Calculated properties

According to SevenNet-0 (machine-learned potential), LiNbO3-type zinc metastannate has a volume of 11.7 Å³ per atom.
At the DFT (PBEsol) level, Ag3AlMg4 (P4/mmm) shows a volume of 18.0 Å³ per atom.
At the DFT (PBEsol) level, Cr3W3Os2S8 (P1) shows a volume of 14.5 Å³ per atom.
According to hybrid DFT (HSE06), LaPS (Pnma) has a volume of 22.9 Å³ per atom.
At the SevenNet-l3i5 (machine-learned potential) level, Cd2SeS (Pmc21) shows a volume of 28.1 Å³ per atom.
According to AM05, ZnSnAsSb (Cc) has a volume of 28.8 Å³ per atom.
At the r2SCAN+rVV10 level, HfSnSSe3 (Pm) shows a volume of 25.4 Å³ per atom.
According to DFT (r2SCAN), F6Mn2Sr (C2/m) (remark: not the ground state) has a volume of 15.7 Å³ per atom.
According to DFT (r2SCAN), GeTeZn (P3m1) has a volume of 22.5 Å³ per atom.
At the DFT (r2SCAN) level, AsIn2K2P (P-1) shows a volume of 30.2 Å³ per atom.
At the MACE-MPA-0 (machine-learned potential) level, Hg2PdZr (P4/mmm) (remark: doubtful: it relaxed to a cell whose proportions differ from the given one's by over 8%) shows a volume of 20.1 Å³ per atom.
At the optB88-vdW level, CaCuLaPd (Pm) shows a volume of 24.0 Å³ per atom.
At the hybrid DFT (HSE06) level, SSeSn (F-43m) shows a volume of 25.4 Å³ per atom.
According to PET-OMAD-S (machine-learned potential), AgHg2Pd4Ta2 (C2/m) has a volume of 16.3 Å³ per atom.
At the DFT (r2SCAN) level, CuAsSe (Pnma) shows a volume of 21.4 Å³ per atom. When CuAsSe (Pbcn) is measured, the volume is 21.29 Å³/atom (diffraction).
According to PET-OMAD-S (machine-learned potential), GePbSe4Sr (Ama2) has a volume of 27.8 Å³ per atom.